{"formula": "TiNbZn2", "sg": "P4/mmm", "case": "+1% uniaxial strain along [100]", "xc": "r2SCAN", "lattice constant c [Å]": 3.891, "density [g/cm³]": 7.264, "mean distance to the nearest neighbour [Å]": 2.779, "shortest distance from Ti to its first shell of neighbours [Å]": 2.779, "longest distance from Ti to its first shell of neighbours [Å]": 2.824, "mean transverse strain [%]": -0.334}
{"formula": "Hg4SnS4Te", "sg": "R3m, rhombohedral", "xc": "r2SCAN", "remark": "doubtful: two programs disagree under PBEsol", "lattice constant c [Å]": 49.10}
{"formula": "Nb3Au2", "sg": "I4/mmm, tetragonal", "case": "uniaxial strain ∥ [100]: +1.5%", "xc": "r2SCAN", "lattice constant c [Å]": 15.23, "density [g/cm³]": 12.58, "mean distance to the nearest neighbour [Å]": 2.849, "shortest distance from Au to its first shell of neighbours [Å]": 2.847, "longest distance from Au to its first shell of neighbours [Å]": 3.453, "mean transverse strain [%]": -0.555, "observed": "unstrained Nb3Au2 (I4/mmm): a = 3.38, c = 15.18 Å (diffraction)"}
{"formula": "Au5Cu3", "sg": "P4/mmm, tetragonal", "xc": "r2SCAN", "lattice constant c [Å]": 14.87, "density [g/cm³]": 15.95, "mean distance to the nearest neighbour [Å]": 2.680}
{"formula": "N", "sg": "Immm", "case": "at 3 GPa", "xc": "r²SCAN+D3(BJ)", "remark": "doubtful: two programs disagree under rev-vdW-DF2", "lattice constant c [Å]": 4.370}
{"formula": "rhombohedral Al4C3", "case": "biaxially strained by +1.5% in the (11-20) plane", "xc": "r2SCAN", "lattice constant c [Å]": 25.30, "density [g/cm³]": 2.921, "mean distance to the nearest neighbour [Å]": 1.976, "shortest distance from C to its first shell of neighbours [Å]": 1.936, "longest distance from C to its first shell of neighbours [Å]": 2.211, "strain normal to the (11-20) plane [%]": -0.700, "observed": "unstrained Al4C3 (D71, R-3m): a = 3.33, c = 24.94 Å; unstrained Al4C3 (R-3m): density 2.99 g/cm³ (specific gravity)"}
{"formula": "kesterite Cu2ZnGeS4", "case": "biaxially strained by -3% in the (110) plane", "xc": "HSE06", "lattice constant c [Å]": 10.24, "density [g/cm³]": 4.476, "mean distance to the nearest neighbour [Å]": 2.248, "shortest distance from Zn to its first shell of neighbours [Å]": 2.308, "longest distance from Zn to its first shell of neighbours [Å]": 2.320, "strain normal to the (110) plane [%]": 2.428, "observed": "unstrained Cu2ZnGeS4 (I-4): a = 5.342, c = 10.51 Å (X-ray diffraction); unstrained Cu2ZnGeS4 (tetragonal): density 4.3561 g/cm³ (calculated from X-ray cell)"}
{"formula": "BeCdO2", "sg": "I-42d, tetragonal", "case": "uniaxial strain ∥ [100]: +2%", "xc": "r2SCAN", "lattice constant c [Å]": 7.540, "density [g/cm³]": 6.087, "mean distance to the nearest neighbour [Å]": 1.805, "shortest distance from Cd to its first shell of neighbours [Å]": 2.230, "longest distance from Cd to its first shell of neighbours [Å]": 2.242, "mean transverse strain [%]": -0.897}
{"formula": "Ga2Al2BAs5", "sg": "R3m, rhombohedral", "case": "biaxially strained by +1% in the (10-10) plane", "xc": "r2SCAN", "lattice constant c [Å]": 48.44, "density [g/cm³]": 4.502, "mean distance to the nearest neighbour [Å]": 2.340, "shortest distance from As to its first shell of neighbours [Å]": 2.075, "longest distance from As to its first shell of neighbours [Å]": 2.489, "strain normal to the (10-10) plane [%]": -0.594}
{"formula": "wurtzite CdO", "case": "biaxially strained by +1.5% in the (10-10) plane", "xc": "r2SCAN", "lattice constant c [Å]": 5.710, "density [g/cm³]": 6.512, "mean distance to the nearest neighbour [Å]": 2.194, "shortest distance from O to its first shell of neighbours [Å]": 2.194, "longest distance from O to its first shell of neighbours [Å]": 2.220, "strain normal to the (10-10) plane [%]": -2.192, "observed": "unstrained CdO (halite, Fm-3m): density 8.27 g/cm³ (calculated from molar volume)"}
{"formula": "Rb2GeF4Br2", "sg": "I4/mmm", "case": "+1.5% biaxial strain in the (100) plane", "xc": "r2SCAN", "lattice constant c [Å]": 9.080, "density [g/cm³]": 3.462, "mean distance to the nearest neighbour [Å]": 2.190, "shortest distance from Rb to its first shell of neighbours [Å]": 2.860, "longest distance from Rb to its first shell of neighbours [Å]": 2.877, "strain normal to the (100) plane [%]": -0.786}
{"formula": "hexagonal TiB2", "case": "biaxially strained by +2.4% in the (10-10) plane", "xc": "r2SCAN", "lattice constant c [Å]": 3.299, "density [g/cm³]": 4.334, "mean distance to the nearest neighbour [Å]": 1.959, "shortest distance from B to its first shell of neighbours [Å]": 1.742, "longest distance from B to its first shell of neighbours [Å]": 1.773, "strain normal to the (10-10) plane [%]": -0.561, "observed": "unstrained TiB2 (P6/mmm): density 4.5 g/cm³ (pore-free); unstrained TiB2 (hexagonal, P6/mmm): a = 3.032, c = 3.222 Å"}